Computed values

Formula; Symmetry; Theory; Bulk modulus K [GPa]; measured
rock-salt YS; Fm-3m; PBEsol; 104; bulk modulus = 96.95 GPa (single crystal, from ultrasonic single-crystal elastic constants)